With HSE06, we obtain for iron chloride (FeCl2) (R-3m, No. 166) a net magnetization of 1.33 Bohr magnetons per atom. As measured, FeCl2 (R-3m) has a saturation moment per atom of 1.467 μB (single crystal, in a saturating field, 4.2 K, saturation magnetisation above the metamagnetic transition).
Calculations on K2TeI6 (I4/m, No. 87) with PBEsol yield a volume per atom of 40.5 Å³/atom.
Calculations on Cr3Ni (Pm-3n) (+1% biaxial strain in the (001) plane) with r2SCAN yield a volume per atom of 11.1 Å³/atom.
Calculations on magnesium beryllium zinc sulfide (MgBe2Zn2S5) (R3m, No. 160) (-3% biaxial strain parallel to (10-10)) with PBEsol yield an average electron effective mass of 0.43 m_0.
Calculations on titanium niobium vanadium silicide (Ti2NbVSi4) (Pmmm, No. 47) with vdW-DF2 yield an E_form of -0.14 eV atom⁻¹.
With PBEsol, we obtain for wurtzite HgTe (remark: without LO-TO splitting) a highest optical phonon frequency at Γ of 136 1/cm. In experiments on HgTe (zinc blende, F-43m), the highest zone-centre phonon is 116 cm⁻¹ (film, 1.5 K, resonant Raman scattering).
Calculations on Mg2Pb2S2TeSe (Pm) with r2SCAN yield an E_form of -0.95 eV atom⁻¹.
Calculations on HgSiSe (P3m1, No. 156) (P = 1 GPa) with r2SCAN yield a volume per atom of 22.7 Å³/atom.
Calculations on sodium yttrium scandium telluride (Na2YScTe4) (P2/m, No. 10) with B1WC yield a calculated minimum direct energy gap of 1.625 eV.
With LDA, we obtain for vanadium niobium oxide (VNbO4) (P-42_1m, No. 113) a net magnetization of 0.33 Bohr magnetons per atom.
With HSE06@PBE, we obtain for Mo2SSe3 (P3m1) a calculated band-gap energy of 1.24 eV.
With HSE06, we obtain for the Ba-Au-Cu compound BaAu3Cu2 (P6/mmm, No. 191) a volume per atom of 20.4 Å³/atom.